First-principles data

Crystal; Symmetry; System; Functional; Remark; Top optical phonon [cm-1]; measured
NiAs-type AlP; -; -; LDA; without LO-TO splitting; 436; -
rhombohedral Nb2CuC; R-3m, rhombohedral; at the lattice parameters of Nb2AuC; HSE06; without LO-TO splitting; 642; -
IrPtSn4; P4/mmm; -0.8% biaxial strain in the (001) plane; SG4; without LO-TO splitting; 188; -
orthorhombic Zn2Al; Cmmm, orthorhombic; -; HSE06; without LO-TO splitting; 249; -
orthorhombic CaPbTi2O6; Amm2, orthorhombic; -; PBEsol; without LO-TO splitting; 804; -
trigonal CoCu2In2; P3m1, trigonal; under an applied pressure of 16 GPa; r2SCAN; without LO-TO splitting; 259; -
WC-type NbN; P-6m2, hexagonal; sheared by +1.2% between the [11-20] and [0001] axes; optB88-vdW; without LO-TO splitting; 522; -
tetragonal Hf3Zn; P4/mmm, tetragonal; -; r2SCAN; without LO-TO splitting; 169; -
orthorhombic Co3Ga2Ge2; Immm, orthorhombic; -; r2SCAN; without LO-TO splitting; 292; -
epsilon-InSe; -; sheared by +2.25% between the [1-100] and [0001] axes; PET-OMAD-S+D3(BJ) (machine-learned potential); without LO-TO splitting; 229; unstrained InSe (P-6m2): highest zone-centre phonon = 226 cm⁻¹ (Raman scattering)
monoclinic ordered LaYP0.5Sb0.5Bi; P2/m, monoclinic; (100) in-plane biaxial strain of -1.2%; PET-MAD-S 1.6 (machine-learned potential); without LO-TO splitting; 221; -
cubic Mn8CN; Fm-3m, cubic; -; r2SCAN; without LO-TO splitting; 552; -
monoclinic Ba2SrPbPt2O6; Cm, monoclinic; (010) in-plane biaxial strain of -1.6%; PBEsol; without LO-TO splitting; 587; -
AgAu2TeSe3Cl; Cm; -; PBEsol; without LO-TO splitting; 218; -
rhombohedral ordered Mg0.4Cd0.6S0.6Se0.4; R3m, rhombohedral; -; r2SCAN; without LO-TO splitting; 363; -
orthorhombic ordered Cd0.75Zn0.25Se; Amm2, orthorhombic; sheared by +2.4% between the [010] and [100] axes; HSE06; without LO-TO splitting; 193; -
trigonal CV2; P-3m1, trigonal; uniaxial strain ε = +2.4% along [11-20]; PBEsol; "doubtful: the cells may differ in a second way, such as a distortion that only some of them made, so their differences needn't come from the stated change; without LO-TO splitting"; 751; -
ZrNi2Si2; I4/mmm; -; PBEsol; without LO-TO splitting; 500; -
CdGeP2 chalcopyrite; -; (001) in-plane biaxial strain of -1%; PET-OMat-S (machine-learned potential); without LO-TO splitting; 367; -
hexagonal Sc2CSb; P63/mmc, hexagonal; -; PBEsol; without LO-TO splitting; 533; -
trigonal RbLiPdF6; P312, trigonal; -; SevenNet-0 (machine-learned potential); without LO-TO splitting; 584; -
tetragonal HfAl2Mn3; P4/mmm, tetragonal; sheared by +3.6% between the [100] and [001] axes; r2SCAN; without LO-TO splitting; 311; -
rhombohedral CdSnCl6; R-3, rhombohedral; -; HSE06; without LO-TO splitting; 316; -
RbTaSCl4; C2; +2% biaxial strain in the (010) plane; r2SCAN; without LO-TO splitting; 497; -
hexagonal ZrNiSi; P63mc, hexagonal; -; PBEsol; without LO-TO splitting; 362; -
NbNi2; Cmcm; +0.8% biaxial strain in the (001) plane; r2SCAN; without LO-TO splitting; 240; -
tetragonal In2GaF5; I4mm, tetragonal; uniaxial strain ε = +2% along [110]; rVV10; without LO-TO splitting; 557; -
cubic CdLa3O; Pm-3m, cubic; -; PBEsol; without LO-TO splitting; 362; -
Au2SnSTe2; P3m1; on the lattice of In2SnSTe2; PBEsol; "doubtful: a control may not isolate what it is meant to, or may not be quite as described; without LO-TO splitting"; 157; -
tetragonal TiCoAl5; P4/mmm, tetragonal; -; r2SCAN; without LO-TO splitting; 393; -
W2Se3Te; P3m1; -; optB88-vdW; without LO-TO splitting; 288; -
cubic MoCd4; Im-3m, cubic; at the lattice parameters of MoIn4; PBEsol; without LO-TO splitting; 240; -